Simulation summary

According to DFT-LDA, tetragonal MoVO₅ [P4/n, No. 85] has a V/N of 12.6 Å³ per atom. When it is measured, the volume is 13.30 Å³/atom (diffraction).
According to revPBE+D3, CdI2-type SnSe₂ has a lattice parameter along the a axis of 3.825 Å and a c-axis lattice parameter of 5.859 Å. Experiment gives it a = 3.83 Å (CdI2-type layered, single crystal, HRTEM).
At the PBE0 level, α-Li2IrO3 [C2/m] shows a formation enthalpy of -1.44 eV/atom.
According to PBE+U, K3Cr2P3S12 [P21/c] (remark: it relaxed far from the starting structure) has a formation enthalpy of -0.75 eV/atom.
At the HSE06+D3 level, YbTe [Fm-3m] shows an aggregate shear modulus of 31.3 GPa, an E (polycrystalline average) of 76.0 GPa, a ν_iso of 0.216, an elastic constant C11 of 121 GPa, an elastic constant C12 of 6.5 GPa and an elastic constant C13 of 6.5 GPa.
According to vdW-DF-cx, ilmenite-type TiCoO₃ has a lattice parameter along the a axis of 5.004 Å and a c-axis lattice parameter of 13.836 Å. In the lab, it shows a = 5.052, c = 13.939 Å (diffraction).
According to HSEsol, monoclinic ThC₂ has a formation enthalpy of -0.30 eV/atom. Experiment gives it a formation enthalpy of -122.2 kJ/mol (monoclinic, 298 K).
At the MS2 level, BaB6 [Pm-3m] shows a calculated bandgap energy of 0.00 eV.
According to r²SCANh, tetragonal Cr₅Si₃ (remark: in its own antiferromagnetic order) has a magnetic moment of 0.00 μB per atom.
At the r²SCANh level, C15 Co₂Nb shows a lattice parameter along the a axis of 6.794 Å. In the lab, it shows a = 6.75 Å (MgCu2 type (C15)).
According to PET-OMAD, harmonic, on a structure that the potential relaxed and DFT didn't, rock-salt SnTe has a zone-center TO phonon frequency of 31.5 1/cm. As measured, it has a zone-centre TO phonon of 3.2 meV (rock salt, 4 K).
According to PBE+D3, cubic Sc₂O₃ [Ia3̄, No. 206] has an optical permittivity ε_opt of 4.60. Experimentally, Sc2O3 (Ia-3) has an electronic permittivity of 4 (square of refractive index).
According to HSE06 hybrid DFT, orthorhombic Sn₂SrSe₄ [Fdd2, No. 43] (remark: it relaxed far from the starting structure) has a calculated E_g^dir of 2.08 eV.
At the PBEsol+U, on the crystal relaxed again in that, with a U of 3.5 eV on Fe level, magnetite (Fe₃O₄) shows a highest phonon frequency as q → 0 including the nonanalytic term of 653 1/cm.
According to HSEsol, calcite CaCO₃ has an optical permittivity ε_opt of 2.57. Experiment gives it an electronic permittivity of 2.182 (calcite, along c, extrapolated from visible refractive index, refractive index dispersion).
At the PBE0 level, B2 MgY shows an aggregate shear modulus of 28.0 GPa, an E (polycrystalline average) of 69.6 GPa, a ν_iso of 0.243, an elastic constant C11 of 62.3 GPa, an elastic constant C12 of 36.5 GPa and an elastic constant C13 of 36.5 GPa. In experiments on it, the shear modulus is 26.8 GPa (Voigt average from measured stiffnesses), the C11 is 53.3 GPa and the C12 is 36.4 GPa.
At the revPBE+D3 level, rock-salt CaSe [Fm3̄m, No. 225] shows an elastic constant C33 of 130 GPa, an elastic constant C44 of 26.9 GPa and an elastic constant C66 of 26.9 GPa.
At the HSE06+D3 level, monoclinic FeCaSi₂O₆ [C2/c, No. 15] shows a calculated E_g^dir of 3.73 eV.
According to PBE+U, hexagonal CrH [P63/mmc] has a spin moment of chromium of 3.31 Bohr magnetons.
At the rVV10 level, monoclinic H₃PO₄ [P2₁/c, No. 14] shows a formation enthalpy of -1.55 eV/atom. As measured, it has a formation enthalpy of -1279 kJ/mol (298.15 K).
According to r²SCANh, zinc-blende GaSb [F-43m] has a formation enthalpy of -0.27 eV/atom. In experiments on it, the formation enthalpy is -41.8 kJ/mol, or -0.217 eV/atom (298 K).
According to OFR2, joegoldsteinite (Cr₂MnS₄) has a lattice parameter along the a axis of 9.975 Å. In the lab, Cr2MnS4 (Fd-3m) shows a = 10.07 Å (spinel).
According to G₀W₀@r²SCAN, Ge (on the r2SCAN structure) has a calculated E_g^dir of 0.77 eV.
According to revPBE, rhombohedral SnP₂S₆ [R3, No. 146] (remark: it relaxed far from the starting structure) has a V/N of 34.0 Å³ per atom.
At the vdW-DF-cx level, monoclinic CeNaP₂Se₆ [P2₁/c, No. 14] shows a spin moment of cerium of 0.98 Bohr magnetons.
According to r²SCANh, tetragonal BeSO₄ [I4̄, No. 82] has a lattice parameter along the a axis of 4.492 Å and a c-axis lattice parameter of 6.899 Å. In the lab, BeSO4 (I-4) shows a = 4.493, c = 6.894 Å (tetragonal).
At the HSE06 hybrid DFT level, ottemannite Sn₂S₃ shows a formation enthalpy of -0.43 eV/atom. Measurements on it find a formation enthalpy of -63 kcal/mol (298 K).
According to revPBE, Ca3ZrSi2O9 [P21/c] has an optical permittivity ε_opt of 3.25.
According to r²SCAN+D4, hexagonal IrSi₃ [P6₃mc, No. 186] has a magnetic moment of 0.00 μB per atom.
According to BLYP, LiSn2As2 [R-3m] has a formation enthalpy of -0.21 eV/atom.
At the r²SCAN+rVV10 level, wolframite-type WMgO₄ [P2/c, No. 13] (remark: the highest polar mode's) shows a zone-center TO phonon frequency of 879 1/cm.
At the DFT (PBE) level, monoclinic VAg₃O₄ shows a calculated bandgap energy of 0.99 eV.